First-principles data

Compound  Space group  Case  observed  Functional  Remark  Result
intermetallic MgHg3RhNi  C2/m  at a pressure of 12 GPa  -  r2SCAN meta-GGA  -  V/N 18.0 Å³/atom
Al2SiTe  I-42d  -  -  PET-OMat-S (machine-learned potential)  -  elastic stiffness coefficient c44 35.54 GPa; ν_VRH 0.276; aggregate compressional wave velocity VP 5.303 km/s; transverse elastic wave velocity in the polycrystal 2.948 km/s; θD from the mean sound velocity 326.1 K
Zn2SiO4  I-42m  uniaxial strain ∥ [001]: +1%  unstrained Zn2SiO4 (R-3): volume 12.42 Å³/atom (diffraction)  MACE-MPA-0 (machine-learned potential)  -  V/N 12.9 Å³/atom
Cd3MgS3Se  R3m  -  -  DFT (PBEsol)  -  electron effective mass m* 0.14 mₑ
BN  F-43m  -  -  vdW-DF-cx  doubtful: it includes the strain energy of another functional's geometry  E − E(P63/mmc) -43.31 meV atom⁻¹
AgAuSe2 (silver gold selenide)  C2/m  at the lattice parameters of AgAuS2  -  HSE06 hybrid DFT  -  calculated bandgap energy 0.00 eV
YAl2GaN4 (yttrium aluminum gallium nitride)  Pmm2  -  -  r2SCAN meta-GGA  -  lattice parameter a 3.266 Å; lattice constant b 6.659 Å; unit-cell parameter c 4.529 Å; mass density 4.529 g cm⁻³; mean nearest-neighbour distance 1.960 Å
ZrMo2O8 (zirconium molybdenum oxide)  P-3m1  -  -  rVV10  -  wavenumber of the lowest-lying optical phonon at the Brillouin zone centre (negative if imaginary) 19.88 cm^-1
intermetallic V5Cu  Cmmm  -  -  r2SCAN meta-GGA  without LO-TO splitting  highest phonon wavenumber at q = 0 (without LO–TO splitting) 296 cm^-1
intermetallic RuNiCu4  P4/mmm  -  -  r2SCAN meta-GGA  -  N(E) within ~0.2 eV of EF 0.657 states/eV per atom; direction-averaged ωp 5.665 eV; Drude ħω_p (ab-plane component) 6.299 eV; unscreened plasma frequency along c 4.114 eV; ρ × λ (directional average) 7.959 10⁻¹⁶ Ω m²; in-plane ρ0 × λ (⊥ c) 6.383 10⁻¹⁶ Ω m²
Mg2SnPbPAs3  P1  -  -  MGGAC  doubtful  electron effective mass m* 0.15 mₑ
Zr4Ge2CN  P-3m1  -  -  DFT (PBEsol)  -  resistivity ρ at 300 K 23.8 uOhm cm
In2Al4P3Sb3  P3m1  -2% (11-20) biaxial strain  -  r2SCAN meta-GGA  -  lattice parameter a 4.162 Å; unit-cell parameter c 20.31 Å; mass density 4.264 g cm⁻³; mean nearest-neighbour distance 2.472 Å; shortest Al–neighbor distance in the first coordination shell 2.336 Å; longest center-to-vertex distance in the Al coordination polyhedron 2.627 Å
SrPb2SiCl2  Immm  -  -  optB88-vdW  -  wavenumber of the lowest-lying optical phonon at the Brillouin zone centre (negative if imaginary) 39.47 cm^-1
intermetallic RuRhPt4Al6  I4/mmm  -  -  DFT (PBEsol)  -  V/N 14.0 Å³/atom
W2Si3C5  P3m1  -  -  r2SCAN meta-GGA  -  lattice parameter a 3.093 Å; unit-cell parameter c 13.72 Å; mass density 7.482 g cm⁻³; mean nearest-neighbour distance 1.920 Å
Pb2CdSnS4  R-3m  -  -  PET-OMat-S (machine-learned potential)  without LO-TO splitting  highest phonon wavenumber at q = 0 (without LO–TO splitting) 239 cm^-1
anti-CdI2-type Ti2O  P-3m1  +3% [11-20]/[1-100] shear strain  -  HSE12s  -  calculated bandgap energy 0.00 eV
KMg4Sb3  R-3m  +1% biaxial strain in the (0001) plane  -  HSE06 hybrid DFT  -  calculated bandgap energy 1.17 eV
VTe2 (vanadium telluride)  P-3m1  at the lattice parameters of SnTe2  -  BEEF-vdW  -  magnetic moment 0.56 μ_B/atom
Sc4La3BiO12 (scandium lanthanum bismuth oxide)  P1  -  -  r2SCAN meta-GGA  -  lattice parameter a 5.743 Å; lattice constant b 5.747 Å; unit-cell parameter c 9.963 Å; mass density 6.157 g cm⁻³; mean nearest-neighbour distance 2.135 Å; shortest O–neighbor distance in the first coordination shell 2.029 Å
In3Ga2As4Bi  R3m  -  -  r2SCAN meta-GGA  -  formation energy from the elements -0.27 eV per atom
intermetallic Ba2IrCu  R3m  at a pressure of 2 GPa  -  r2SCAN+D3(BJ)  -  N(E) within ~0.2 eV of EF 0.394 states/eV per atom
IrPtO4 (iridium platinum oxide)  Cmmm  -  -  r2SCAN meta-GGA  -  lattice parameter a 6.404 Å; lattice constant b 6.379 Å; unit-cell parameter c 3.164 Å; mass density 11.59 g cm⁻³; mean nearest-neighbour distance 1.973 Å; mean Pt–neighbor distance (6 nearest neighbors) 2.000 Å
HgZnTe2 (mercury zinc telluride)  P-4m2  +1.5% (001) biaxial strain  -  SOGGA11-X  -  calculated Eg^dir 2.478 eV
BeCd3SeTe3  Amm2  -  -  DD-RSH-CAM  -  calculated bandgap energy 2.01 eV
InGa3PSb3  P3m1  -  -  PET-OMat-S (machine-learned potential)  -  formation energy from the elements -0.11 eV per atom
B2Al2PSb2As  C2  -  -  PET-OMAD-S (machine-learned potential)  -  bulk modulus B0 83 GPa
CdMg3O4 (cadmium magnesium oxide)  P-4m2  -  -  r2SCAN meta-GGA  without LO-TO splitting  highest phonon wavenumber at q = 0 (without LO–TO splitting) 636 cm^-1
intermetallic La2CdAl7  P4mm  -  -  HSE06 hybrid DFT  -  wavenumber of the lowest-lying optical phonon at the Brillouin zone centre (negative if imaginary) 30.48 cm^-1
Zr2S (zirconium sulfide)  P63/mmc  uniaxial strain ∥ [0001]: +1.5%  -  r2SCAN meta-GGA  -  lattice parameter a 3.432 Å; unit-cell parameter c 12.10 Å; mass density 5.772 g cm⁻³; mean nearest-neighbour distance 2.664 Å; shortest Zr–neighbor distance in the first coordination shell 2.664 Å; longest center-to-vertex distance in the Zr coordination polyhedron 2.664 Å
Rb2Li2SeTe  P4mm  at the lattice parameters of K2Li2SeTe  -  MVS  -  calculated Eg^dir 3.637 eV